Simulation summary

| Formula | Symmetry | System | Theory | Volume per atom [Å3/atom] | observed |
|---|---|---|---|---|---|
| Ti2SiGe | Pmmm | at 5 GPa | r²SCAN | 14.6 | - |
| Hg<sub>4</sub>SeTe<sub>2</sub>S | Aem2, orthorhombic | -1.5% (001) biaxial strain | PBEsol | 30.5 | - |
| zirconium platinum germanide (ZrPtGe<sub>2</sub>) | Pmc2<sub>1</sub>, orthorhombic | - | PBEsol | 17.6 | - |
| tin(IV) oxide | Fd-3m, cubic | - | PET-OMat-S (machine-learned potential) | 29.4 | SnO2 (P42/mnm): volume 11.97 Å³/atom (diffraction) |
| cadmium beryllium antimonide (CdBe<sub>5</sub>Sb<sub>4</sub>) | P-42m, tetragonal | - | PBEsol | 20.6 | - |
| MgCd | P3m1 | +3% biaxial strain in the (0001) plane | CHGNet 0.3.0 (machine-learned potential) | 22.9 | unstrained MgCd (Pmma): volume 21.31 Å³/atom (diffraction) |
| 15R-SiC | R3m | +1.5% biaxial strain in the (0001) plane | GFN1-xTB (tight binding) | 11.6 | unstrained SiC (P3m1): volume 10.35 Å³/atom (diffraction) |
| wurtzite gallium mononitride | - | - | PBEsol | 11.4 | volume 11.52 Å³/atom (diffraction) |
| Li3SeS2 | P4/mmm | at 5 GPa | PBE | 14.6 | - |
| gallium indium arsenide (GaIn<sub>3</sub>As<sub>4</sub>) | R3m, rhombohedral | - | LDA | 26.1 | - |
| hafnium titanate | F-43m, cubic | - | LDA | 26.3 | - |
| InGaAl4As6 | C222 | - | r2SCAN+D4 | 23.4 | - |